| compound | space group | system | method | remark | result | measured |
|---|---|---|---|---|---|---|
| barium strontium tin sulfide (Ba2Sr2SnS5) | P1, No. 1 | P1-ordered, unlike-pair fraction 56% | WC | doubtful: it includes the strain energy of another functional's geometry | relative energy E_rel (reference: Cm ordering) -9.440 meV atom⁻¹ | - |
| tantalum pentoxide (Ta2O5) | C2/m, No. 12 | uniaxial strain ε = +2.4% along [100] | DD-r2SCANH | - | calculated minimum direct energy gap 5.972 eV | unstrained Ta2O5 (Amm2): band gap 4.0 eV (powder, diffuse reflectance) |
| Li8SnGeO8 | Amm2, No. 38 | - | mBJ | - | electron effective mass 0.78 m₀ | - |
| γ-Cu3Sn | Fm-3m, No. 225 | pressure: 4 GPa | r²SCAN | - | lattice parameter along the a axis 6.027 angstrom; density 9.384 g/cm³; average nearest-neighbor distance 2.610 angstrom; smallest first-neighbour distance of tin 2.610 angstrom; d_max from Sn to its first coordination shell 2.610 angstrom; dilatation ΔV/V -2.908 % | Cu3Sn (D0_3, Fm-3m) at ambient pressure: a = 6.117 Å; Cu3Sn (orthorhombic Cu3Ti type, Pmmn) at ambient pressure: density 8.9 g/cm³ |
| Ra2SH2 | I4/mmm | - | GGA-PBEsol | - | lowest q = 0 optical phonon frequency ν_opt (minus sign if imaginary) 50.66 cm⁻¹; ε∞ (isotropic average) 5.216; optical absorption threshold at 10 per micron 3.218 eV; power reflection coefficient at 589 nm 19.72 %; n(589 nm) 2.597; extinction coefficient k at 589 nm 0.009 | - |
| HfSn2S5Se | Cm | at 1 GPa | TASK | - | calculated band gap Eg 1.27 eV | - |
| intermetallic MgHf4TiNi6 | Imm2, No. 44 | -0.5% (001) biaxial strain | GGA-PBEsol | - | cell volume per atom 14.9 A^3/atom | - |
| SbPbF7 | P-1, No. 2 | pressure: 2 GPa | r2SCAN+rVV10 | - | lattice parameter along the a axis 4.625 angstrom; b lattice parameter 7.273 angstrom; cell parameter along the c axis 7.430 angstrom; density 6.592 g/cm³; average nearest-neighbor distance 1.978 angstrom; smallest first-neighbour distance of antimony 1.881 angstrom | - |
| Ti2VS4Te2 | P3m1, No. 156 | - | rev-vdW-DF2 | - | formation energy per atom -0.95 eV per atom | - |
| intermetallic IrCuAl2 | Cmme, No. 67 | pressure: 3 GPa | GGA-PBEsol | - | mean density of states in a window of roughly ±0.2 eV centred on EF 0.081 states/eV per atom | - |
| intermetallic W2Ta3Ni | P4/mmm, No. 123 | - | DFT-LDA | - | mean density of states in a window of roughly ±0.2 eV centred on EF 0.918 states/eV per atom | - |
| Si5C3 | P-4m2, No. 115 | - | vdW-DF-C09 | - | calculated band gap Eg 0.00 eV | - |
| zirconium iridium silicide (Zr2IrSi2) | Immm, No. 71 | - | RPA@r2SCAN | - | formation energy per atom -1.01 eV per atom | - |
| ferroelectric lithium tantalate | - | - | DFT-LDA | doubtful: it includes the strain energy of another functional's geometry | formation energy per atom -3.03 eV per atom | formation enthalpy -1416 kJ/mol, or -2.935 eV/atom (rhombohedral, powder, 298 K, oxide melt solution calorimetry with thermochemical cycle) |
| Sn5C4Si | Cm, No. 8 | - | HSE | doubtful: it includes the strain energy of another functional's geometry | formation energy per atom 0.77 eV per atom | - |
| Cd4SSe3 | Amm2, No. 38 | - | r²SCAN | - | mh* (harmonic average over directions) 0.291 m₀ | - |